Calculated properties

DFT-PBEsol run on ordered Ga0.75Al0.25P0.75As0.25 (R3m), -3% (11-20) biaxial strain finished: volume per atom = 19.9 Å³/atom
DFT-PBE run on ordered NbW0.5Mo0.5O4 (Pmmm) finished: volume per atom = 11.6 Å³/atom
BLYP run on 2H-aluminium phosphide, +1% uniaxial strain parallel to [1-100] finished: volume per atom = 22.2 Å³/atom
PBE+U run on Li2NiTi3O8 (R3) finished: volume per atom = 10.8 Å³/atom
PBE+D3(BJ) run on InAlO3 (Pm-3m), at 9 gigapascals finished: volume per atom = 9.6 Å³/atom
DFT-PBE run on ordered Cs0.5Rb0.5ScSe2 (C2/m), -0.5% uniaxial strain parallel to [001] finished: volume per atom = 28.9 Å³/atom
DFT-PBE run on hexagonal close-packed aluminum finished: volume per atom = 16.6 Å³/atom; vs expt.: Al (Fm-3m): volume = 16.60 Å³/atom (diffraction)
DFT-PBEsol run on platinum (Fm-3m) finished: volume per atom = 15.0 Å³/atom; vs expt.: volume = 15.09 Å³/atom (diffraction)
rev-vdW-DF2 run on MoO3 (Cmcm), +3% biaxial strain in the (010) plane finished: volume per atom = 13.0 Å³/atom; vs expt.: unstrained MoO3 (Pnma): volume = 12.68 Å³/atom (293 K, diffraction)
PET-OMAD-S (machine-learned potential) run on La4AgAlSn2 (C2/m) finished: volume per atom = 27.1 Å³/atom
DFT-PBE run on MgZn5O6 (P-4m2) finished: volume per atom = 12.3 Å³/atom
SevenNet-0 (machine-learned potential) run on CsRbGe2Cl6 (Pm), +0.8% uniaxial strain along [100] finished: volume per atom = 35.8 Å³/atom
DFT-PBEsol run on ordered NbSn0.5Ge0.5O4 (Cmm2) finished: volume per atom = 12.0 Å³/atom
PBEsol+SOC run on wurtzite magnesium sulphide finished: volume per atom = 22.5 Å³/atom; vs expt.: MgS (Fm-3m): volume = 17.61 Å³/atom (diffraction)
PET-OMat-S+D3(BJ) (machine-learned potential) run on RuNiSi2 (P2_1) finished: volume per atom = 11.9 Å³/atom
DFT-PBE run on YGa2N3 (Cm) finished: volume per atom = 14.0 Å³/atom